First-principles data

r²SCAN gives monoclinic gallium sesquisulfide [Cc, No. 9] a lattice parameter a of 11.26 Å, a b-axis lattice constant of 6.458 Å, a c of 7.060 Å, a ρ_calc of 3.561 g/cm³, a lattice parameter β (conventional cell) of 121.1 ° and a maximum distance from Ga to its first-shell neighbors of 2.334 Å. In the lab, it shows a = 11.117 Å (monoclinic ordered metal-deficient zinc blende, Cc setting, powder XRD, on the paper's own axes) and a density of 3.7 g/cm³ (monoclinic, 298 K).

OFR2 gives intermetallic Ta₃Rh [Pm-3n, No. 223] an electronic density of states near the Fermi level (within about 0.2 eV) of 0.477 states/eV per atom.

MACE-MPA-0 (machine-learned potential) predicts that platinum nickel oxide (PtNi₃O₆) [R3, No. 146] ((0001) biaxial strain, ε = +1%) has a lowest zone-centre optic mode frequency (negative when imaginary) of 153.3 cm^-1.

r²SCAN gives sodium lithium bismuth iodide (NaLi₂BiI₆) [R3, No. 146] ((0001) biaxial strain, ε = -1.5%) a total (electronic + ionic) dielectric constant of 13.

PBEsol predicts that aluminium niobate [Pnc2, No. 30] has a Debye characteristic temperature from elastic data of 615.7 K.

r2SCAN+rVV10 predicts that WTeSe₄ [P2/m, No. 10] has a ρ_calc of 6.890 g/cm³, an average nearest-neighbor distance of 2.572 Å, a mean Te–neighbor distance (6 nearest neighbors) of 2.798 Å and a mean W–neighbor distance (6 nearest neighbors) of 2.541 Å.

revTPSS gives B₂PSb [R3m, No. 160] a computed minimum vertical band gap of 1.510 eV.

mBEEF gives intermetallic MgYCo₄ [F-43m, No. 216] a formation energy of -0.2 eV per atom.

r²SCAN gives ordered Mg₀.₅Cd₀.₅S₀.₅Se₀.₅ [Pmm2, No. 25] (at 1 gigapascals) a maximum distance from Mg to its first-shell neighbors of 2.543 Å and a volume strain ε_V of -1.711 %.

HSE06 predicts that lead mercury sulfide (PbHgS₂) [P3m1, No. 156] (constrained to the CdHgS₂ lattice) has a computed minimum vertical band gap of 1.409 eV.

PBEsol predicts that alpha-PbO2-type stannic oxide [Pbcn, No. 60] ((001) biaxial strain, ε = +0.8%) has a strain energy per atom of 1.423 meV/atom and an average in-plane stress (tensile positive) of 2.359 GPa.

PBEsol gives PbSi3 [P-4m2] an average volume per atom of 24 Å^3/atom.